Simulation summary

Calculations on rock-salt HfN with LDA yield a volume per atom of 11.1 Å3/atom. Experiment gives it a volume of 11.53 Å³/atom (diffraction).
Calculations on B2 W₀.₅Mo₀.₅ (Pm3̄m) with GGA-PBE yield a volume per atom of 16.0 Å3/atom.
With GGA-PBEsol, we obtain for fluorite-type CoSi₂ (Fm3̄m) a volume per atom of 12.5 Å3/atom. In the lab, it shows a volume of 12.87 Å³/atom (diffraction).
With GGA-PBEsol, we obtain for gallium indium nitride (Ga₂InN₃) (I4/mmm) a volume per atom of 10.6 Å3/atom.
Calculations on cobalt nickel arsenide (CoNiAs₂) (P3̄m1) (under uniaxial strain of -2.4% in the [112̄0] direction) with GGA-PBE yield a volume per atom of 14.0 Å3/atom.
Calculations on Zr2N (P42/mnm) (+1.2% uniaxial strain along [001]) with PET-OMAD-S (machine-learned potential) yield a volume per atom of 15.8 Å3/atom.
Calculations on AuAg2CuIn12 (Pmm2) (+1.6% biaxial strain in the (100) plane) with r²SCAN yield a volume per atom of 24.9 Å3/atom.
Calculations on ordered Cd₀.₂₅Zn₀.₇₅S₀.₅Te₀.₅ (Amm2) (ordered Imm2 structure) with GGA-PBEsol yield a volume per atom of 24.7 Å3/atom.
With GGA-PBEsol, we obtain for TeSe₅ (P1) (under uniaxial strain of -3% in the [001] direction) a volume per atom of 25.2 Å3/atom.
Calculations on GeBiSbSe₄ (I4̄m2) (P = 6 GPa) with LDA yield a volume per atom of 23.7 Å3/atom.
With vdW-DF, we obtain for WSnS₃Se (P3m1) a volume per atom of 23.6 Å3/atom.
With GGA-PBEsol, we obtain for ordered Ba₀.₅Sr₀.₅ZrS₃ (P6̄m2) a volume per atom of 24.0 Å3/atom.
With PET-OMat-S (machine-learned potential), we obtain for the V-Mn compound VMn₂ (P3̄m1) a volume per atom of 11.7 Å3/atom.
Calculations on sodium lanthanum tin oxide (NaLaSn₂O₆) (Pmm2) with LDA yield a volume per atom of 12.9 Å3/atom.
With GGA-PBE, we obtain for niobium sulfide (Nb₂S₅) (C2/m) a volume per atom of 31.0 Å3/atom.
With r²SCAN, we obtain for Ge₄Si₅C₅ (Cm) a volume per atom of 13.7 Å3/atom.
Calculations on MnFeCo3Ni3 (P-4m2) (+2.4% biaxial strain in the (001) plane) with GGA-PBEsol yield a volume per atom of 10.8 Å3/atom.
Calculations on lead sulfide (PbS₂) (I4/mcm) with GGA-PBEsol yield a volume per atom of 22.9 Å3/atom.
Calculations on Cs₂TeI₆ (Fm3̄m) with GGA-PBEsol yield a volume per atom of 43.3 Å3/atom.
With rigid-ion Morse (force field), we obtain for ZrGe₃O₈ (C222) a volume per atom of 11.2 Å3/atom.
Calculations on ordered InP₀.₂₅As₀.₇₅ (P3m1) with GGA-PBE yield a volume per atom of 28.8 Å3/atom.
With SevenNet-0 (machine-learned potential), we obtain for ordered Mg₀.₅Zn₀.₅In₂O₄ (F4̄3m) a volume per atom of 13.3 Å3/atom.
Calculations on α-MnS (P = 6 GPa) with SevenNet-l3i5 (machine-learned potential) (remark: not the ground state) yield a volume per atom of 15.2 Å3/atom. In the lab, MnS (Fm-3m) at ambient pressure shows a volume of 17.82 Å³/atom (diffraction).
With r²SCAN, we obtain for ordered Si₁.₅Sn₀.₅C (P3m1) (+2.4% biaxial strain parallel to (0001)) a volume per atom of 16.4 Å3/atom.